Computed values

HSE predicts that In3GaTeSe3 (P3m1, trigonal) (ε_biax = -2.4% in the (0001) plane) has a calculated bandgap energy of 0.8 eV.
WC gives Ba3TaTi2O9 (P4/mmm, tetragonal) a calculated bandgap energy of 0.0 eV.
HSE06@PBE predicts that spinel CdIn2O4 (Fd-3m) has a calculated bandgap energy of 2.3 eV.
GGA-PBE gives Ca2SO (P4/mmm, tetragonal) a calculated bandgap energy of 2.3 eV.
LAK gives SiGe5P8 (Pm) a calculated bandgap energy of 0.3 eV.
HSE06@PBE gives Zr3Sn3N8 (R3, rhombohedral) a calculated bandgap energy of 2.0 eV.
GLLB-SC predicts that KAlO2 (Fd-3m, cubic) has a calculated bandgap energy of 6.8 eV.
HSE06@PBE gives AgLaO2 (P63/mmc, hexagonal) a calculated bandgap energy of 4.3 eV.
PBE0 gives K2CuSb (Cmcm, orthorhombic) (ε_biax = -1% in the (001) plane) a calculated bandgap energy of 2.4 eV.
vdW-DF-C09 gives PbCaZrSnO6 (F-43m) a calculated bandgap energy of 3.1 eV.
Experimentally, CrSe2 (1H (trigonal prismatic) monolayer, P63/mmc) has a band gap of 0.75 eV (monolayer, film, nanostructure, scanning tunneling spectroscopy). r2SCAN+rVV10 predicts that CrSe2 (Pa-3, cubic) has a calculated bandgap energy of 0.0 eV.
r²SCAN gives Ag3In3Bi2 (Pm, monoclinic) (ε_biax = +2% in the (001) plane) a calculated bandgap energy of 0.0 eV.
HSE06@PBE gives RbTlBi2O4 (C2, monoclinic) ([100] axis strained by +2%, remaining dimensions unchanged) a calculated bandgap energy of 3.1 eV.
GGA-PBEsol predicts that Sn2GeSiO8 (I-4) has a calculated bandgap energy of 1.6 eV.
PBE+rVV10L gives PbSi2 (P3m1) a calculated bandgap energy of 0.0 eV.
Measurements on CoFe (phase not stated) find a band gap of 0 eV (metallic, no gap). GGA-PBE predicts that CoFe (Fd-3m, cubic) has a calculated bandgap energy of 0.0 eV.